Calculated properties

Formula & Space group & Case & Functional & Remark & Result & experimental value \\
\hline
InAl$_3$N$_4$ & Pm, monoclinic & +4.5% biaxial strain in the (001) plane & GW (G0W0 from PBE) & - & calculated smallest direct gap 2.862 eV & - \\
NaBe$_2$BO$_3$F$_2$ & R32, rhombohedral & at 5 GPa & HSE06@PBE & - & calculated band gap E$_g$ 8.91 eV & - \\
B1 titanium carbide & - & +2% uniaxial strain along [001], other dimensions held & MACE-MPA-0 (machine-learned potential) & without LO-TO splitting & highest phonon wavenumber at q = 0 (without LO–TO splitting) 453 1/cm & - \\
In$_3$Bi & Fm$\bar{3}$m, cubic & - & PBEsol & doubtful & ⟨v$_F$⟩ 9.654 10⁵ m/s & - \\
Sn$_3$Si$_3$C$_4$Ge$_2$ & P3m1, trigonal & -0.5% uniaxial strain along [1-100] & vdW-DF-cx & - & density of states within about 0.4 eV of the Fermi energy 0.148 states/eV per atom & - \\
Ga5AlAs6 & P3m1 & +1.6% uniaxial strain along [1-100] & HSE06@PBE & - & calculated band gap E$_g$ 0.84 eV & - \\
Ta$_4$VC$_5$ & R$\bar{3}$m, rhombohedral & +2% biaxial strain in the (0001) plane, other dimensions held & PBE & - & calculated band gap E$_g$ 0.00 eV & - \\
LaFeNi$_4$ & P$\bar{6}$m2, hexagonal & - & r2SCAN & - & density of states within about 0.2 eV of the Fermi energy 0.701 states/eV per atom; spin polarization around the Fermi energy -53.49 %; max. atomic spin moment m$_s$ 2.909 μ_B & LaFeNi4 (alloy, P6/mmm): ordered moment 2.11 μB (for Fe, 20 K, neutron powder diffraction) \\
LaAlGe (lanthanum aluminum germanide) & I4$_1$md, tetragonal & -0.75% uniaxial strain along [110] & PBE & - & unit-cell edge length a 4.357 Å; c 14.92 Å; crystal density 5.592 g cm⁻³; mean nearest-neighbour (NN) spacing 2.757 Å; shortest Al–neighbor distance in the first coordination shell 2.485 Å; distance from Al to its farthest first-shell neighbor 2.510 Å & unstrained LaAlGe (LaPtSi-type tetragonal, I41md): a = 4.334, c = 14.81 Å (single crystal, 250 K, single-crystal x-ray diffraction) \\
PbCdS$_2$ & R3m, rhombohedral & - & r2SCAN & doubtful: it includes the strain energy of another functional's geometry & E$_{form}$ -0.61 eV atom⁻¹ & - \\
K$_2$Sr$_3$La$_2$O$_7$ & Immm, orthorhombic & +2.4% uniaxial strain along [100] & PBEsol & - & E$_{strain}$ 3.641 meV/atom; applied uniaxial stress (σ > 0 for tension) 2.794 GPa & - \\
CdMnS$_2$ & R$\bar{3}$m, rhombohedral & - & PBE & - & crystal density 5.040 g cm⁻³; mean nearest-neighbour (NN) spacing 2.639 Å; unit-cell edge length a 3.769 Å; c 18.60 Å; average distance from the S site to its 6 nearest neighbors 2.673 Å & - \\
TaVSe$_5$ & Pm, monoclinic & - & MACE-MPA-0 (machine-learned potential) & without LO-TO splitting & highest phonon wavenumber at q = 0 (without LO–TO splitting) 256 1/cm & - \\
Cd$_2$ZnCl$_6$ & C2/m, monoclinic & - & PBE+D3(BJ) & - & unit-cell edge length a 11.90 Å; lattice parameter b 3.751 Å; c 10.44 Å; crystal density 3.890 g cm⁻³; mean nearest-neighbour (NN) spacing 2.552 Å; conventional unit cell angle β 112.9 degrees & - \\
GaAlN$_2$ & Cm, monoclinic & +2% biaxial strain in the (100) plane, other dimensions held & PBEsol & - & calculated band gap E$_g$ 2.60 eV & - \\
Li$_4$Br$_3$Cl & Pm$\bar{3}$m, cubic & - & HSEsol & - & calculated band gap E$_g$ 6.29 eV & - \\